Calculated properties

We ran DFT (PBE) on Ru2Ir [Immm] and found that its cell volume per atom is 14.0 Å^3/atom.
When InGaAl4N6 [Cm] is calculated with MACE-MPA-0 (machine-learned potential), the cell volume per atom is 11.6 Å^3/atom.
We ran DFT (PBE) on MgCdZn2O4 [Pm] and found that its cell volume per atom is 13.4 Å^3/atom.
When ZrSi2-type HfSi2 is calculated with PET-OMat-S (machine-learned potential), the cell volume per atom is 16.4 Å^3/atom. In the lab, it shows a volume of 16.23 Å³/atom (diffraction).